Simulation summary

CuP3O8 (C2/m, monoclinic), free carriers (electrons)
functional: r2SCAN + SOC
S (300 K, doping 1e+18 cm⁻³): -441 μV/K
S (300 K, doping 1e+19 cm⁻³): -248 μV/K
S (300 K, doping 1e+20 cm⁻³): -89 μV/K
S (300 K, doping 1e+21 cm⁻³): -37 μV/K

κ-aluminium trifluoride, free carriers (electrons)
functional: HSE06 + SOC
S (900 K, doping 1e+18 cm⁻³): -562 μV/K
S (900 K, doping 1e+19 cm⁻³): -365 μV/K
S (900 K, doping 1e+20 cm⁻³): -180 μV/K

Zn2HfO4 (C2/m, monoclinic), absolute temperature 300 K
functional: r²SCAN
100 × F_cubic/F_harmonic at classical thermal displacements: 18
percentage share of four-phonon interactions in the scattering of heat-conducting phonons: 8
percentage of lattice thermal conductivity from wave-like tunnelling: 2

KNpN2 (C2/m), at 300 K
functional: r²SCAN
frequency at which the normalised accumulated lattice thermal conductivity reaches 50%: 76 cm^-1
frequency at which the normalised accumulated lattice thermal conductivity reaches 90%: 156 cm^-1

silver manganese phosphate (P-1, triclinic)
functional: r2SCAN+U
ΔH_f: -2.01 eV atom⁻¹

CuScHfS4 (Imma, orthorhombic), free carriers (electrons)
functional: HSE06 + SOC
S (600 K, doping 1e+18 cm⁻³): -433 μV/K
S (600 K, doping 1e+19 cm⁻³): -242 μV/K
S (600 K, doping 1e+20 cm⁻³): -95 μV/K

YAlGeO5 (Pbam), at 300 K
functional: r²SCAN
frequency at 50% cumulative lattice thermal conductivity for 100 nm grains: 109 cm^-1
frequency at 90% cumulative lattice thermal conductivity for 100 nm grains: 347 cm^-1

BeAl2SiN4 (I-42m, tetragonal), absolute temperature 300 K
functional: r²SCAN
phonon thermal conductivity: 110 W/(m·K)
lattice contribution to thermal conductivity in the isotopically pure limit: 110 W/(m·K)
polycrystalline lattice thermal conductivity (100 nm grain size): 48 W/(m·K)
lattice thermal diffusivity α_L: 44 mm²/s
isochoric volumetric heat capacity: 2.47 MJ/(m³ K)
heat-capacity-weighted anharmonic phonon linewidth as a percentage of frequency: 0.25

B3 zinc monoxide, hole transport
functional: HSE06 + SOC
S (300 K, doping 1e+18 cm⁻³): 665 μV/K
S (300 K, doping 1e+19 cm⁻³): 467 μV/K
S (300 K, doping 1e+20 cm⁻³): 273 μV/K
S (300 K, doping 1e+21 cm⁻³): 105 μV/K

Sr2MgBiP (Cmc21, orthorhombic)
functional: r2SCAN and r2SCAN+rVV10
ε_∞: 8.52
ionic permittivity: 8.05
refractive index: 2.92
double refraction: 0.115
below-gap reflectance: 0.240
high-frequency polarizability α_∞: 25.8 Å³ per formula unit

chalcopyrite-type LiPN2
functional: r²SCAN
atomic volume: 9.3 Å³ per atom
experimental value: volume 9.31 Å³/atom (diffraction)

CuZn(SO4)2 (P21/c, monoclinic)
functional: r²SCAN
vibrational Helmholtz free energy at 50 K: 91 meV per atom
vibrational Helmholtz free energy at 100 K: 90 meV per atom
vibrational Helmholtz free energy at 200 K: 81 meV per atom
vibrational Helmholtz free energy at 298 K: 66 meV per atom
vibrational Helmholtz free energy at 600 K: -11 meV per atom
vibrational Helmholtz free energy at 1000 K: -164 meV per atom

LiCo(SO4)F (P-1)
functional: r2SCAN+U
remark: without LO-TO splitting
highest optical phonon frequency at Γ: 1175 cm^-1

SrCaMo2O8 (I-4m2, tetragonal), free carriers (electrons)
functional: r2SCAN + SOC
highest power factor normalised by the relaxation time at 300 K: 4.4 ×10¹⁰ W/(m K² s)
highest power factor normalised by the relaxation time at 600 K: 11 ×10¹⁰ W/(m K² s)
highest power factor normalised by the relaxation time at 900 K: 18 ×10¹⁰ W/(m K² s)

orthorhombic barium metaniobate (C2221, orthorhombic), free carriers (electrons)
functional: HSE06 + SOC
S (600 K, doping 1e+18 cm⁻³): -741 μV/K
S (600 K, doping 1e+19 cm⁻³): -543 μV/K
S (600 K, doping 1e+20 cm⁻³): -344 μV/K
S (600 K, doping 1e+21 cm⁻³): -144 μV/K

KSnSb (P63mc, hexagonal), hole transport
functional: HSE06 + SOC
S (300 K, doping 1e+18 cm⁻³): 350 μV/K
S (300 K, doping 1e+19 cm⁻³): 168 μV/K
S (300 K, doping 1e+20 cm⁻³): 60 μV/K

BaSrMgSi2O7 (P21, monoclinic), free carriers (electrons)
functional: HSE06 + SOC
S (900 K, doping 1e+18 cm⁻³): -536 μV/K
S (900 K, doping 1e+19 cm⁻³): -340 μV/K
S (900 K, doping 1e+20 cm⁻³): -158 μV/K

Na3ReO5 (P3121, trigonal)
functional: r²SCAN
maximum Pockels coefficient r_max: 1.23 pm/V
maximum n³r: 6.40 pm/V
largest n³r divided by the dielectric constant along the field: 0.71 pm/V

Ba2Cu2O3 (C2/m, monoclinic)
functional: r²SCAN
rms vibrational amplitude of barium along a single axis at T = 298 K: 0.113 Å
rms vibrational amplitude of copper along a single axis at T = 298 K: 0.115 Å
rms vibrational amplitude of oxygen along a single axis at T = 298 K: 0.142 Å

HfZrON2 (I4mm, tetragonal)
functional: r²SCAN
root-mean-square displacement of hafnium along the c axis at 298 K: 0.069 Å
rms vibrational amplitude of hafnium in a direction perpendicular to c at 298 K: 0.063 Å
root-mean-square displacement of zirconium along the c axis at 298 K: 0.070 Å
rms vibrational amplitude of zirconium in a direction perpendicular to c at 298 K: 0.064 Å
root-mean-square displacement of oxygen along the c axis at 298 K: 0.076 Å
rms vibrational amplitude of oxygen in a direction perpendicular to c at 298 K: 0.141 Å

HgAsP (P3m1, trigonal)
functional: HSE06 + SOC
a-axis electrical conductivity per relaxation time σ/τ of the undoped material at 300 K: 5.4e-05 ×10¹⁸ per Ω m s
a-axis electrical conductivity per relaxation time σ/τ of the undoped material at 600 K: 0.049 ×10¹⁸ per Ω m s
a-axis electrical conductivity per relaxation time σ/τ of the undoped material at 900 K: 0.63 ×10¹⁸ per Ω m s
undoped electrical conductivity over relaxation time along the c axis at 300 K: 7.4e-05 ×10¹⁸ per Ω m s
undoped electrical conductivity over relaxation time along the c axis at 600 K: 0.062 ×10¹⁸ per Ω m s
undoped electrical conductivity over relaxation time along the c axis at 900 K: 0.72 ×10¹⁸ per Ω m s

half-Heusler HoPdBi, free carriers (electrons)
functional: HSE
S (300 K, doping 1e+18 cm⁻³): -289 μV/K
S (300 K, doping 1e+19 cm⁻³): -262 μV/K
S (300 K, doping 1e+20 cm⁻³): -171 μV/K
S (300 K, doping 1e+21 cm⁻³): -47 μV/K

molybdenum hemicarbide (P-31m, trigonal), absolute temperature 300 K
functional: r²SCAN
frequency at which the normalised accumulated lattice thermal conductivity reaches 50%: 97 cm^-1
frequency at which the normalised accumulated lattice thermal conductivity reaches 90%: 199 cm^-1

beryllium ammonium phosphate (Pna21, orthorhombic)
functional: r²SCAN
maximum Pockels coefficient r_max: 0.92 pm/V
maximum n³r: 3.64 pm/V
largest n³r divided by the dielectric constant along the field: 0.59 pm/V

KYTe2 (R-3m)
functional: r2SCAN+rVV10
remark: without LO-TO splitting
highest optical phonon frequency at Γ: 186 cm^-1

C2H12F6N2O6P2U2 (P-1, triclinic)
functional: r2SCAN+rVV10 and HSE06
static relative permittivity: 8.7

Mg6FeO8 (Fm-3m, cubic)
functional: r2SCAN+U and HSE06
ε_∞: 3.42
ionic permittivity: 5.20
refractive index: 1.85
double refraction: 0.000
below-gap reflectance: 0.089
high-frequency polarizability α_∞: 15.5 Å³ per formula unit

Li8GeO6 (P63cm, hexagonal)
functional: r²SCAN
rms vibrational amplitude of lithium along a single axis at T = 298 K: 0.103 Å
rms vibrational amplitude of germanium along a single axis at T = 298 K: 0.065 Å
rms vibrational amplitude of oxygen along a single axis at T = 298 K: 0.081 Å

NiAs-type MgSe (P63/mmc)
functional: r²SCAN
remark: without LO-TO splitting
highest optical phonon frequency at Γ: 374 cm^-1

TbMoO4F (P21/c), at 600 K
functional: r²SCAN
a-axis phonon thermal conductivity κ_ph: 1.5 W/(m·K)
lattice thermal conductivity along the b axis: 1.3 W/(m·K)
κ_L along c: 1.6 W/(m·K)

PbSnTe2 (R3m, rhombohedral)
functional: r2SCAN and r2SCAN+rVV10
maximum polar-mode LO frequency ω_LO: 143 cm^-1

MgZrN2 (I41/amd, tetragonal), absolute temperature 600 K
functional: r²SCAN
a-axis phonon thermal conductivity κ_ph: 6.2 W/(m·K)
lattice thermal conductivity along the b axis: 6.2 W/(m·K)
κ_L along c: 5.2 W/(m·K)